Computed values

1. tetragonal CaMgPt$_{2}$Ga (No. 119): r2SCAN cell volume per atom 19.4 Å3/atom
2. monoclinic Ag$_{2}$Au$_{2}$In (No. 12): r2SCAN cell volume per atom 18.1 Å3/atom
3. orthorhombic NbRhGe (No. 62): r2SCAN cell volume per atom 15.4 Å3/atom
4. tetragonal Cs$_{2}$USCl$_{5}$ (No. 107): r²SCAN+U cell volume per atom 33.8 Å3/atom
5. Ti2TaSe6 (P-31m): r²SCAN+rVV10 cell volume per atom 22.1 Å3/atom
6. orthorhombic Sr$_{2}$PtGe$_{3}$ (No. 25): r2SCAN cell volume per atom 24.8 Å3/atom
7. UTe2Br2 (P-1): r²SCAN+rVV10 cell volume per atom 35.1 Å3/atom
8. Cs4KCuO2S (P4/mmm): r²SCAN+rVV10 cell volume per atom 32.7 Å3/atom
9. monoclinic Cu$_{2}$PdF$_{8}$ (No. 12): r²SCAN+rVV10 cell volume per atom 11.9 Å3/atom
10. trigonal Sr$_{3}$Au$_{4}$Zn$_{2}$In$_{2}$ (No. 164): r2SCAN cell volume per atom 25.9 Å3/atom
11. C6H13NO4 (P2/c): r²SCAN+rVV10 cell volume per atom 9.0 Å3/atom; vs measured: volume = 9.14 Å³/atom (220 K, diffraction)
12. trigonal RaAl$_{2}$Si$_{2}$O$_{8}$ (No. 147): r2SCAN cell volume per atom 15.1 Å3/atom
13. orthorhombic Y$_{6}$SbP$_{4}$ (No. 63): r2SCAN cell volume per atom 24.9 Å3/atom
14. C13H9N3O5 (P21): r²SCAN+rVV10 cell volume per atom 9.5 Å3/atom
15. tetragonal RaYCuCoO$_{5}$ (No. 129): r²SCAN+U cell volume per atom 13.0 Å3/atom
16. monoclinic LiInTeSe (No. 9): r²SCAN+rVV10 cell volume per atom 29.1 Å3/atom
17. orthorhombic Ag$_{7}$Ga$_{2}$Al$_{2}$ (No. 44): r2SCAN cell volume per atom 17.0 Å3/atom
18. CaNpP2 (R-3m): r2SCAN cell volume per atom 24.0 Å3/atom
19. YTa3O9 (Pnma): r2SCAN cell volume per atom 11.6 Å3/atom
20. Li2Be2O3 (C2/c): r2SCAN cell volume per atom 7.2 Å3/atom
21. monoclinic Rb$_{3}$Ce$_{2}$HgS$_{6}$ (No. 12): r²SCAN+rVV10 cell volume per atom 28.4 Å3/atom
22. Y2Co2In2C (C2/m): r2SCAN cell volume per atom 19.0 Å3/atom
23. orthorhombic La$_{5}$CoGe$_{2}$ (No. 62): r2SCAN cell volume per atom 28.4 Å3/atom
24. Cu2HfSe3 (C2/m): r2SCAN cell volume per atom 20.9 Å3/atom